Calculated properties

crystal & space group & case & experimental value & functional & remark & result \\
\hline
Al2In4PSb5 & P3m1 & (0001)-plane biaxial strain: -1.5% & - & r²SCAN+SOC & doubtful: the gap is so narrow that the bands may be crossed or inverted & theoretical E_g^dir 0.085 eV \\
AuCsF4Rb2 & Imm2 & - & - & DFT-LDA & - & theoretical E_g^dir 1.074 eV \\
Cs2CuAuBr6 & I4/mmm & - & - & PBE0 & - & theoretical E_g^dir 2.026 eV \\
Cu2HgSiS4 & Pc & - & - & r²SCAN+rVV10 & - & theoretical E_g^dir 1.013 eV \\
chalcopyrite CuGaSe2 & I-42d & at 2 GPa & CuGaSe2 (chalcopyrite, I-42d) at ambient pressure: band gap 1.68 eV & r²SCAN0 & - & theoretical E_g^dir 2.354 eV \\
Sr2ScNbO6 & R-3 & on the lattice of Sr2ScBiO6 & - & LC-ωPBE & - & theoretical E_g^dir 10.05 eV \\
GeO4Zn2 & I-42d & at 9 GPa & GeO4Zn2 (R-3) at ambient pressure: band gap 4.68 eV & r²SCAN+D3(BJ)-ATM & - & theoretical E_g^dir 2.713 eV \\
Al3AsP2 & Imm2 & (100)-plane biaxial strain: +1.5% & - & DFT (PBEsol) & - & theoretical E_g^dir 1.354 eV \\
CsH2I4K & I422 & - & - & hybrid DFT (HSE06) & - & theoretical E_g^dir 4.616 eV \\
Ag2HgGeS2Se2 & Fmm2 & on the lattice of Ag2HgSnS2Se2 & - & HSE12s & - & theoretical E_g^dir 0.865 eV \\
CdMgS4Zn2 & Amm2 & - & - & hybrid DFT (HSE06) & - & theoretical E_g^dir 2.874 eV \\
HSe2Ta & R3m & at the lattice parameters of TaS2H & - & r²SCAN+D3(BJ) & - & theoretical E_g^dir 2.235 eV \\
BrMgSbTe2 & C2/m & - & - & hybrid DFT (HSE06) & - & theoretical E_g^dir 1.932 eV \\
In2N3Sc & Imm2 & - & - & hybrid DFT (HSE06) & - & theoretical E_g^dir 2.162 eV \\
COS & R3m & at 3 GPa & - & r²SCANh & - & theoretical E_g^dir 5.711 eV \\
Ba3Lu2O6 & I4/mmm & at the lattice parameters of Ba3In2O6 & - & SCAN+rVV10 & - & theoretical E_g^dir 2.751 eV \\
Ag2Br6GeSn & R3 & -4.5% [0001] uniaxial strain & - & hybrid DFT (HSE06) & - & theoretical E_g^dir 3.706 eV; E_strained − E_unstrained 2.070 meV atom⁻¹; σ_uniaxial (tensile > 0) -0.441 GPa \\
TeZn & P6422 & (11-20)-plane biaxial strain: +1.2% & unstrained TeZn (F-43m): band gap 2.3 eV (300 K) & hybrid DFT (HSE06) & - & theoretical E_g^dir 1.272 eV; E_strained − E_unstrained 2.356 meV atom⁻¹; average in-plane normal stress (+ tensile, − compressive) 1.191 GPa \\
Cd3Zn3S2Te4 & Cm & +1% biaxial strain in the (001) plane & - & hybrid DFT (HSE06) & - & theoretical E_g^dir 1.055 eV; E_strained − E_unstrained 1.609 meV atom⁻¹; average in-plane normal stress (+ tensile, − compressive) 0.884 GPa \\
Al4NP2As & Pmm2 & +1% uniaxial strain along [001] & - & HLE17 & - & theoretical E_g^dir 1.394 eV \\
Na2BaPtO4 & I-4m2 & - & - & hybrid DFT (HSE06) & doubtful & theoretical E_g^dir 0.526 eV \\
wolframite-type MgWO4 & P2/c & +1.6% biaxial strain in the (001) plane, other dimensions held & unstrained MgWO4 (P2/c): band gap 4.95 eV (77 K, excitation threshold of thermally stimulated luminescence) & DFT (r2SCAN) & - & theoretical E_g^dir 3.842 eV \\
Li4RaSb2 & R-3m & -1% biaxial strain in the (0001) plane & - & DFT (r2SCAN) & - & theoretical E_g^dir 1.290 eV \\
ScAgTe2 & P-3m1 & - & - & evGW@r²SCAN & - & theoretical E_g^dir 2.132 eV \\